Simulation summary

When Ca2CdAsSb (Cmc21) is calculated with PET-OMat-S (machine-learned potential), the energy of formation is -0.85 eV per atom.
When Ag2Al5 intermetallic (C2/m) is calculated with PET-OMat-S (machine-learned potential), the volume is 16.7 Å³ per atom.
When MnCrSi2 (P21) is calculated with r2SCAN meta-GGA, the net moment is 0.75 μB per atom.
We ran HSE06 hybrid DFT on calcium tin oxide (Ca2SnO4) (Pbam) (-1.5% (010) biaxial strain) and found that its longest distance from O to its first shell of neighbours is 2.514 Å and its strain normal to the (010) plane is 1.539 %.
We ran HSE06 hybrid DFT on LiAs3O8 (C2/m) (remark: doubtful: it includes the strain energy of another functional's geometry) and found that its energy of formation is -1.30 eV per atom.
When C14H8S2 (P21/c) (at 2 gigapascals) is calculated with rVV10, the hole mass (harmonic mean over directions) is 1.871 m_e.
We ran DFT (PBEsol) on cubic CsPbBr3 (Pm-3m) and found that its hole mass (harmonic mean over directions) is 0.134 m_e. When CsPbBr3 (Pnma) is measured, the hole mass is 0.26 m_e (angle-resolved photoelectron spectroscopy).
When NaGaW2O8 (P-3m1) is calculated with r2SCAN meta-GGA, the median energy of the optical transitions is 8.614 eV.
When CoPdPt6Ni6 intermetallic (Cm) is calculated with DFT (PBEsol), the mean distance from the Pd site to its 12 nearest neighbours is 2.645 Å.
When CTe2 (R-3c) (at 1 gigapascals) is calculated with PBEsol+D3(BJ), the calculated band gap is 0.92 eV.
We ran DFT (PBEsol) on BaPdMnGa (R3m) and found that its volume is 23.5 Å³ per atom.
We ran r2SCAN+D3(BJ) on CH3SiNO (Pnma) (at 2 gigapascals) and found that its lattice constant a is 7.591 Å, its lattice constant b is 5.889 Å, its lattice constant c is 6.664 Å, its density is 1.630 g/cm³, its mean distance to the nearest neighbour is 1.345 Å and its shortest distance from N to its first shell of neighbours is 1.191 Å. Experiment gives CH3SiNO (Pnma) a = 7.96, b = 6.52, c = 7.1 Å (single crystal, 138 K, single-crystal X-ray diffraction, on the paper's own axes).
When MgTaPd6 intermetallic (P4/mmm) is calculated with SevenNet-0 (machine-learned potential), the lowest optical phonon at the zone centre (negative if imaginary) is 69.44 cm⁻¹.
When Ag2SnS2Te (Cmc21) (uniaxially strained by +0.5% along [100]) is calculated with DFT (PBEsol), the energy relative to the unstrained cell is 0.080 meV/atom and the uniaxial stress, positive in tension is 0.209 GPa.
We ran DD-RSH-CAM on Sc2SSe2 (R3m) and found that its calculated band gap is 2.49 eV.
When SrPtNi4 (P-6m2) is calculated with PET-OMat-S (machine-learned potential), the volume is 15.5 Å³ per atom.
When MnGeSe4 (C2/m) is calculated with DFT (PBEsol), the density of states within about 0.2 eV of the Fermi level is 0.336 states/eV per atom, the spin polarisation near the Fermi level is 5.42 % and the largest spin moment on one atom is 3.248 μB.
We ran HSE06+D3 on C30H36Br2N2O4 (P-1) (remark: doubtful: two programs disagree under rVV10) and found that its lattice constant a is 4.621 Å. In the lab, it shows a = 4.681, b = 8.334, c = 18.206 Å (153 K, X-ray diffraction, on the paper's own axes).
When lanthanum cobalt lead nitride (LaCoPbN) (P4/nmm) is calculated with DFT (PBEsol), the energy of formation is -0.37 eV per atom.
We ran r2SCAN meta-GGA on copper manganese iodide (Cu2MnI4) (Fmm2) and found that its density is 5.083 g/cm³, its mean distance to the nearest neighbour is 2.631 Å, its lattice constant a is 8.607 Å, its lattice constant b is 8.615 Å, its lattice constant c is 12.15 Å and its mean distance from the Mn site to its 4 nearest neighbours is 2.711 Å.
We ran GLLB-SC on K4Li2AlGaP4 (I222) (+0.75% (001) biaxial strain) and found that its calculated smallest direct gap is 3.423 eV.
When Rb2O8IBr (I-4m2) is calculated with HSE06 hybrid DFT, the volume is 20.0 Å³ per atom.
We ran HSE06 hybrid DFT on Mn3FeNi4 intermetallic (P4/mmm) and found that its net moment is 2.35 μB per atom.
We ran DFT-LDA on Sn2SeTe (Pmn21) and found that its volume is 28.1 Å³ per atom.